HSE gives Au8InSn2 (C2/m) a computed energy band gap of 0.00 eV.

GGA-PBEsol gives the (10-10) surface of FeCoNi2 (P-3m1) (4.3 Å film) a computed energy band gap of 0.00 eV.

HSE predicts that a (0001) film of Sc4Pd2Ag (about 15 Å thick (on the ordered crystal's own axes), with Lu for the outermost Sc) has a computed energy band gap of 0.00 eV.

r²SCANh gives B2AsP (P-4m2) a computed energy band gap of 1.79 eV.

HSEsol predicts that Hf4TiSSe9 (Cm) has a computed energy band gap of 0.80 eV.

HSE gives SnGe2Si3C2 (Pm) a computed energy band gap of 0.00 eV.

GGA-PBEsol predicts that a slab model of the (100) surface of IrCuZnGa (around 10 angstroms thick, outermost copper swapped out for lithium) has a computed energy band gap of 0.00 eV.

HSE predicts that the (001) face of Zr2RhAu6 (C2/m) (12.5 Å thick layer) has a computed energy band gap of 0.00 eV.

GGA-PBEsol predicts that the (110) face of Pt3Sb2 (Ibam) (11.1 Å thick layer) has a computed energy band gap of 0.00 eV.

PBEsol+DMFT predicts that an atomically thin sheet of WMo2S6 (Cm) (thickness 1 layer) has a computed energy band gap of 1.47 eV.

HISS gives the (001) face of Ta2Cr (I4/mmm) (19.3 Å thick layer) a computed energy band gap of 0.00 eV.

HSEsol gives the (100) face of MgLaCu2Al (I-4m2) (6.2 Å thick layer) a computed energy band gap of 0.00 eV.

As measured, WTe2 (1T' monolayer, Pmn21) has a band gap of 0.06 eV (monolayer, film, ARPES). LDA gives WTe2 (P-6m2) a computed energy band gap of 0.91 eV.

r²SCAN predicts that the (010) face of YPd6Zn5 (Cmmm) (12.3 Å thick layer) has a computed energy band gap of 0.00 eV.

GGA-PBEsol gives the (100) face of Fr2MoOCl5 (I4mm) (10.9 Å thick layer) a computed energy band gap of 0.47 eV.

HISS predicts that the (100) face of BaPdInSn2 (I4mm) (7.3 Å thick layer) has a computed energy band gap of 0.00 eV.